Simulation summary

Ni2AgCuIn2 in P3m1 | vdW-DF2 (remark: doubtful: it includes the strain energy of another functional's geometry) | enthalpy of formation: 0.25 eV/atom
AlLuSi2 in P-3m1 | PBEsol | enthalpy of formation: -0.41 eV/atom
B2Al4N3As3 in P3m1 | PET-OMat-S (machine-learned potential) | enthalpy of formation: -0.29 eV/atom
Ag2CaS2 in I41/amd | r²SCAN | enthalpy of formation: -1.02 eV/atom
Rb2TlRuF6 in Fm-3m | PBEsol | enthalpy of formation: -2.09 eV/atom
AlGaCuPt in F-43m | PBEsol | enthalpy of formation: -0.47 eV/atom
Bi2Ba5O2 in P4/mmm | r²SCAN | enthalpy of formation: -1.92 eV/atom
SnZnRb2Te4 in I-42m | LDA (remark: doubtful: it includes the strain energy of another functional's geometry) | enthalpy of formation: -0.61 eV/atom
ordered Ta0.5Nb0.5Pt7 in P-1 | r2SCAN+rVV10 (remark: doubtful: it includes the strain energy of another functional's geometry) | enthalpy of formation: -0.43 eV/atom
Co2IrPd in P21/m | r²SCAN | enthalpy of formation: 0.07 eV/atom
Pt3MnY2Si4 in P-4m2 | r²SCAN | enthalpy of formation: -1.01 eV/atom
Ru5MoTaW in Cm | vdW-DF-C09 (remark: doubtful: it includes the strain energy of another functional's geometry) | enthalpy of formation: -0.08 eV/atom
ZnTa3N in Cmcm | HSE06 | enthalpy of formation: -0.60 eV/atom
Zr3S4Te2 in P3m1 | HSE06+D3(BJ) (remark: doubtful: it includes the strain energy of another functional's geometry) | enthalpy of formation: -1.55 eV/atom
Ba3SiAlSn2 in Imm2 | BEEF-vdW | enthalpy of formation: -0.52 eV/atom
SrBr2 (strontium bromide) in P63/mmc | PBEsol | enthalpy of formation: -2.13 eV/atom; vs experiment: SrBr2 (P4/n): formation enthalpy = -716 kJ/mol (298 K)
WSe2 (tungsten diselenide) in R-3m | rev-vdW-DF2 | enthalpy of formation: -0.31 eV/atom; vs experiment: WSe2 (P63/mmc): formation enthalpy = -190 kJ/mol (at 298 K)
ZnNaKO2 in C2/m | PBEsol | enthalpy of formation: -1.35 eV/atom
Mg2InAl2 in P2/m | PET-MAD-S 1.6 (machine-learned potential) | enthalpy of formation: -0.01 eV/atom
Bi5Cu4U2 in I4/mmm | PBEsol+D3(BJ) (remark: not the ground state) | enthalpy of formation: 0.18 eV/atom
SrNiPtSn2 in P4/nmm | PBEsol | enthalpy of formation: -0.63 eV/atom
CdLi2GeS3Se in Cm | PET-OMat-S (machine-learned potential) | enthalpy of formation: -0.84 eV/atom
PtTaSi in P-62m | r²SCAN | enthalpy of formation: -0.70 eV/atom
Ni5Fe in P4/mmm | AM05 (remark: doubtful: it includes the strain energy of another functional's geometry) | enthalpy of formation: -0.02 eV/atom